Calculated properties

| Crystal | Symmetry | experiment | Functional | Cell volume per atom [Å³ per atom] |
|---|---|---|---|---|
| Ta4ReC4 | I4/m | - | DFT-r2SCAN | 11.8 |
| Bi2Ge2O7 | Fd-3m, No. 227 | - | DFT-HSE06 | 11.8 |
| Mg4Zr13O30 | P1 | - | DFT-r2SCAN | 11.5 |
| Zn3Al2As4 | Amm2 | - | DFT-HSE06 | 21.4 |
| Cd2GeSiP4 | I-4, No. 82 | - | DFT-HSE06 | 21.9 |
| CaNaCsI3Br | Pmc21, No. 26 | - | DFT-r2SCAN | 40.1 |
| YB12 | Fm-3m | volume 8.11 Å³/atom (diffraction) | DFT-r2SCAN | 8.1 |
| gallium(II) sulfide (GaS) | P2/m, No. 10 | GaS (P63/mmc): volume 21.57 Å³/atom (diffraction) | HSE06+D3 | 21.2 |
| Zn3Ag | Pm-3m, No. 221 | - | DFT-r2SCAN | 14.8 |
| Ti3PbO7 | P21/m, No. 11 | - | r2SCANh | 12.1 |
| Al7Li | P4/mmm, No. 123 | - | DFT-r2SCAN | 16.0 |
| InMgLa6 | P4/mmm, No. 123 | - | DFT-r2SCAN | 35.3 |
| MoS2O4 | P4/nmm, No. 129 | - | r2SCAN+U | 14.5 |
| calcium perrhenate (CaRe2O8) | P213, No. 198 | - | DFT-r2SCAN | 20.3 |
| GaSCl | Pnnm, No. 58 | - | HSE06+D3 | 23.3 |
| Be2GeS4 | I-42m | - | r2SCAN+rVV10 | 17.4 |
| Ge2TeI2 | R-3m, No. 166 | - | DFT-r2SCAN | 33.2 |
| NiK2H4 | I4/mmm, No. 139 | - | DFT-r2SCAN | 17.3 |
| In11Co4Mn | P2/m, No. 10 | - | DFT-r2SCAN | 20.1 |
| Pd5BaSb4 | I-4, No. 82 | - | DFT-PBEsol | 23.3 |
| Cd2MgSb6 | F222, No. 22 | - | r2SCAN+rVV10 | 31.2 |
| Ge3Te4S2 | Fdd2, No. 43 | - | DFT-r2SCAN | 38.5 |
| Be4Ac3NdO10 | P1, No. 1 | - | DFT-r2SCAN | 12.0 |
| MgCuNaSiS4 | Pc, No. 7 | - | DFT-r2SCAN | 20.8 |
| AlSc3N2 | P63/mmc, No. 194 | - | DFT-r2SCAN | 14.5 |
| BiCs2Sb | P21/c, No. 14 | - | DFT-r2SCAN | 49.8 |
| Ti2GeSi3 | C2, No. 5 | - | DFT-r2SCAN | 14.4 |
| TiMg3O3N | P4/mmm, No. 123 | - | DFT-r2SCAN | 9.4 |
| Na2BaO | P4/nmm | - | DFT-r2SCAN | 29.1 |
| LuAgMg2S4 | Cmmm | - | r2SCAN+rVV10 | 19.1 |
| Pb2SrSeS2 | Immm, No. 71 | - | r2SCAN+rVV10 | 27.6 |
| Be5Te4Se | I-4, No. 82 | - | r2SCAN+rVV10 | 21.2 |